Calculated properties

Li2 Mg1 Se4 Sn1 in I-4
functional: DD-RSH-CAM with spin-orbit coupling
calculated band gap: 3.45 eV
measured: Li2 Mg1 Se4 Sn1 (orthorhombic diamond-like, Pmn21): band gap 2.62 eV (powder, 300 K, UV-vis-NIR diffuse reflectance)

ordered Ga0.5Al0.5Sb in R3m
functional: DD-RSH-CAM with spin-orbit coupling
calculated DD-RSH-CAM E_g(min. direct) − E_g(fundamental): 0.00 eV